First-principles data

* trigonal LiNbO₃, on the r2SCAN structure: r²SCAN with independent particles and G0W0's gap, where absorption reaches 1 per μm (remark: by direct transitions alone, 0.06 eV above the indirect gap) computed optical gap 5.44 eV [measured: optical gap 3.78 eV]
* rock-salt LiF, on the r2SCAN structure: r²SCAN with independent particles and HSE06's gap, where absorption reaches 1 per μm computed optical gap 11.67 eV [measured: band gap 13.6 eV (NaCl structure)]
* 2H-AlN, on the r2SCAN structure: r²SCAN with independent particles and G0W0's gap, where absorption reaches 1 per μm computed optical gap 6.42 eV [measured: band gap 6.2 eV (2H, 300 K)]
* Bi₂O₂Se [I4/mmm, tetragonal], on the r2SCAN structure: r²SCAN with spin-orbit coupling, by independent particles and with the shift to HSE06's gap, where absorption reaches 1 per μm (remark: by direct transitions alone, 0.81 eV above the indirect gap) computed optical gap 1.65 eV
* Ga₄SnS₇ [Pc, monoclinic], on the r2SCAN structure: r²SCAN with independent particles and HSE06's gap, where absorption reaches 1 per μm (remark: by direct transitions alone, 0.35 eV above the indirect gap) computed optical gap 3.59 eV [measured: band gap 3.1 eV]
* rutile MgF₂ [P4₂/mnm, tetragonal], on the r2SCAN structure: r²SCAN with independent particles and r²SCAN's gap, where absorption reaches 1 per μm computed optical gap 8.40 eV [measured: optical gap 11.8 eV (single crystal, approximate one-photon absorption edge)]
* monoclinic WO₃ [P2₁/c, monoclinic], on the r2SCAN structure: G0W0 and the Bethe-Salpeter equation, for the lowest exciton, which may be dark or indirect computed optical gap 2.70 eV [measured: band gap 2.6 eV (n-type)]
* rock-salt CaO [Fm-3m, cubic], on the r2SCAN structure: r²SCAN with independent particles and HSE06's gap, where absorption reaches 1 per μm (remark: by direct transitions alone, 0.42 eV above the indirect gap) computed optical gap 5.73 eV [measured: band gap 6.9 eV (rocksalt)]
* PbCl2-type BaBr₂, on the r2SCAN+rVV10 structure: r²SCAN+rVV10 with independent particles and HSE06's gap, where absorption reaches 1 per μm computed optical gap 5.90 eV
* beta-NaFeO2-type LiGaSe₂, on the r2SCAN structure: r²SCAN with independent particles and HSE06's gap, where absorption reaches 1 per μm computed optical gap 3.28 eV [measured: band gap 3.66 eV (at 80 K, from the optical absorption edge, on a single crystal)]
* PbF2 [Fm-3m], on the r2SCAN structure: r²SCAN with independent particles and HSE06's gap, where absorption reaches 1 per μm (remark: by direct transitions alone, 0.13 eV above the indirect gap) computed optical gap 5.86 eV [measured: band gap 5.0 eV (cubic)]
* In(OH)₃ [R-3, rhombohedral], on the r2SCAN structure: G0W0 and the Bethe-Salpeter equation, for the lowest exciton, which may be dark or indirect (remark: estimated for the indirect exciton, with the direct one at 5.29 eV) computed optical gap 5.15 eV [measured: In(OH)3 (cubic, Im-3): band gap 4.99 eV (powder, UV-vis diffuse reflectance)]
* willemite-type Zn₂GeO₄, on the r2SCAN structure: r²SCAN with independent particles and HSE06's gap, where absorption reaches 1 per μm computed optical gap 4.12 eV [measured: band gap 4.9 eV (300 K)]
* sperrylite (PtAs₂), on the r2SCAN structure: r²SCAN with independent particles and HSE06's gap, where absorption reaches 1 per μm (remark: by direct transitions alone, 0.83 eV above the indirect gap) computed optical gap 1.44 eV [measured: band gap 0.8 eV (thermal gap)]
* Tl₂SnS₃ [C2/m, monoclinic], on the r2SCAN+rVV10 structure: G0W0 and the Wannier-Mott model, for the lowest exciton, which may be dark or indirect (remark: with the binding by the Wannier–Mott model) computed optical gap 1.82 eV [measured: band gap 1.44 eV (indirect)]
* InBr [Cmcm, orthorhombic], on the r2SCAN+rVV10 structure: r²SCAN+rVV10 with independent particles and HSE06's gap, where absorption reaches 1 per μm (remark: by direct transitions alone, 0.50 eV above the indirect gap) computed optical gap 1.71 eV [measured: band gap 2.13 eV (an indirect exciton gap, at 2 K, by wavelength-modulated absorption, on a single crystal)]
* BaAg₂SnS₄ [I222, orthorhombic], on the r2SCAN structure: r²SCAN with independent particles and HSE06's gap, where absorption reaches 1 per μm (remark: by direct transitions alone, 1.41 eV above the indirect gap) computed optical gap 2.79 eV [measured: band gap 1.88 eV (orthorhombic, single crystal)]
* SrMgSnSe4 [Fdd2], on the r2SCAN+rVV10 structure: r²SCAN+rVV10 with independent particles and HSE06's gap, where absorption reaches 1 per μm computed optical gap 2.89 eV [measured: SrMgSnSe4 (orthorhombic): band gap 1.8 eV]
* NaAsS₂ [P2₁/c, monoclinic], on the r2SCAN structure: r²SCAN with independent particles and HSE06's gap, where absorption reaches 1 per μm computed optical gap 2.23 eV [measured: band gap 2.23 eV]
* spinel CdCr2O4 [Fd-3m], on the r2SCAN+U structure: r²SCAN+U with independent particles and HSE06's gap, where absorption reaches 1 per μm (remark: by direct transitions alone, 0.31 eV above the indirect gap) computed optical gap 4.12 eV
* Cs₃Nb₂AsSe₁₁ [Cc, monoclinic], on the r2SCAN+rVV10 structure: r²SCAN+rVV10 with independent particles and HSE06's gap, where absorption reaches 1 per μm (remark: by direct transitions alone, 0.12 eV above the indirect gap) computed optical gap 2.05 eV
* zinc-blende BN, on the r2SCAN structure: r²SCAN with independent particles and G0W0's gap, where absorption reaches 1 per μm (remark: by direct transitions alone, 4.97 eV above the indirect gap) computed optical gap 11.57 eV [measured: band gap 6.4 eV (zincblende, 300 K, indirect)]
* alpha-MnS [Fm-3m, cubic], on the r2SCAN structure: r²SCAN with independent particles and HSE06's gap, where absorption reaches 1 per μm (remark: by direct transitions alone, 0.68 eV above the indirect gap) computed optical gap 3.55 eV
* KBiSe2 [R-3m], on the r2SCAN+rVV10 structure: G0W0 and the Wannier-Mott model, for the lowest exciton, which may be dark or indirect (remark: estimated for the indirect exciton, with the direct one at 2.26 eV, and with the binding by the Wannier–Mott model) computed optical gap 1.89 eV [measured: optical gap 1.09 eV (at room temperature, by diffuse reflectance, on a powder)]
* fersmite (CaNb₂O₆), on the r2SCAN structure: r²SCAN with independent particles and r²SCAN's gap, where absorption reaches 1 per μm (remark: by direct transitions alone, 0.12 eV above the indirect gap) computed optical gap 4.34 eV
* fluorite CaF₂, on the r2SCAN structure: r²SCAN with independent particles and G0W0's gap, where absorption reaches 1 per μm (remark: by direct transitions alone, 0.29 eV above the indirect gap) computed optical gap 11.84 eV [measured: band gap 12.0 eV]
* TiS3 [P21/m], on the r2SCAN+rVV10 structure: G0W0 and the Wannier-Mott model, for the lowest exciton, which may be dark or indirect (remark: with the binding by the Wannier–Mott model) computed optical gap 1.05 eV [measured: band gap 1.3 eV]
* Na₂MnGe₂Se₆ [I4/mcm, tetragonal], on the r2SCAN+rVV10 structure: r²SCAN+rVV10 with independent particles and HSE06's gap, where absorption reaches 1 per μm computed optical gap 2.50 eV [measured: optical gap 1.93 eV (an indirect gap, at an unstated temperature, by UV-vis-NIR spectroscopy)]
* orthorhombic Cd₂SnO₄, on the r2SCAN structure: r²SCAN with independent particles and HSE06's gap, where absorption reaches 1 per μm computed optical gap 2.79 eV
* Rb5Li6B11O22 [C2], on the r2SCAN structure: r²SCAN with independent particles and HSE06's gap, where absorption reaches 1 per μm (remark: by direct transitions alone, 0.95 eV above the indirect gap) computed optical gap 7.04 eV
* monoclinic Cu₂GeS₃ [Cc, monoclinic], on the r2SCAN structure: r²SCAN with independent particles and HSE06's gap, where absorption reaches 1 per μm computed optical gap 1.24 eV [measured: band gap 1.59 eV (exciton photoluminescence)]
* SmBiW₂O₉ [Pnma, orthorhombic], on the r2SCAN structure: G0W0 and the Bethe-Salpeter equation, for the lowest exciton, which may be dark or indirect (remark: 4f levels left out) computed optical gap 4.15 eV